First-principles data

- AlScN2 (P4/nmm): r²SCAN+rVV10 theoretical E_g 0.6 eV
- Ni3Ge2 (R-3m), (0001)-oriented surface, 6.1 Å thin film: PBEsol+DMFT theoretical E_g 0.0 eV
- InZnRbAs2 (C2/m), (100)-oriented surface, 6.7 Å thin film: HISS theoretical E_g 1.1 eV
- Nb8Ge (Fmmm), (100)-oriented surface, 9.2 Å thin film: HSE06 theoretical E_g 0.0 eV
- Ni6Sc2Si (C2/m), (100)-oriented surface, 8.3 Å thin film: r2SCAN theoretical E_g 0.0 eV
- Zn2PdTa (P4/mmm), (110)-oriented surface, 8.1 Å thin film: HSE12 theoretical E_g 0.0 eV
- Co4Pd4Fe (C2/m): HSE06 theoretical E_g 0.0 eV
- Ga5As2Sb3 (I-4m2), (100) surface, 8.4 Å film: r2SCAN theoretical E_g 0.7 eV
- Bi2Sb2STe5 (Cm), atomically thin sheet, layer count 2: LDA theoretical E_g 0.4 eV
- Ga2Te5 (digallium pentatelluride) (C2/m): HISS theoretical E_g 0.9 eV [experimental value: Ga2Te5 (I4/m): smallest direct gap 1.36 eV (film, optical absorption corrected for scattering)]
- Ni2PtCo3 (C2/m), (110)-oriented surface, 9.7 Å thin film: r2SCAN theoretical E_g 0.0 eV
- Pt3In8Ga (Pm-3m), (111) surface, 11.1 Å film: r2SCAN theoretical E_g 0.0 eV
- Sn4WMoNb10 (I-42m): WC theoretical E_g 0.0 eV
- Au5Cu (P4/mmm): HSE06 theoretical E_g 0.0 eV
- Ni6PtMo (Fmmm): PBEsol+DMFT theoretical E_g 0.0 eV
- KO (potassium peroxide) (Cmce), (110)-oriented surface, 7.2 Å thin film: HISS theoretical E_g 3.1 eV
- layered perovskite strontium orthotitanate: HSEsol theoretical E_g 3.4 eV [experimental value: band gap 3.33 eV (Ruddlesden-Popper n=1 layered perovskite, tetragonal, powder, UV-Vis diffuse reflectance)]
- Bi3Ca3As2PSeS2 (P1): PBEsol theoretical E_g 0.9 eV
- double perovskite NiMnSc2O6: HISS (remark: not the ground state) theoretical E_g 3.9 eV
- Cs3RbCd2Pb2 (Pm): HSE06 theoretical E_g 0.5 eV
- LiCN4H2O (P-1), sheet, 2 layers: rVV10 theoretical E_g 4.2 eV
- In5P4Sb (Cm): HSE06 theoretical E_g 0.7 eV
- CuIr2Nb, (100) slab, t_film ≈ 8 Å, surface ∥ parent {110}_tet, Pd replacing the outermost Cu: HSE06 theoretical E_g 0.0 eV
- PdTe (palladium monotelluride), (11-20) slab, approx. thickness 10 Å, Ni instead of the outermost Pd: LDA theoretical E_g 0.0 eV
- CsSmSe2 (R-3m): HSE06 theoretical E_g 0.0 eV
- ZrHf4Se10 (C2/m): LDA theoretical E_g 0.2 eV
- LaCoN3 (P-1), (100) surface, 4.0 Å film: HISS+SOC theoretical E_g 2.2 eV
- KMnF4 (potassium tetrafluoromanganate(III)) (P2_1/c): HSE06 theoretical E_g 4.1 eV
- AlY, (001) slab, approx. thickness 11 Å, Ga instead of the outermost Al: HISS theoretical E_g 0.0 eV
- Mo2WNb (F-43m), (110)-oriented surface, 4.5 Å thin film: HISS theoretical E_g 0.0 eV
- ZnSnO3 (zinc metastannate) (Pnc2), (010)-oriented surface, 15.6 Å thin film: HISS theoretical E_g 3.4 eV [experimental value: bulk ZnSnO3 (R-3): band gap 3.7 eV (powder, optical absorption)]
- Cu4Pt7 (P-1), (010)-oriented surface, 4.6 Å thin film: HSE06 theoretical E_g 0.0 eV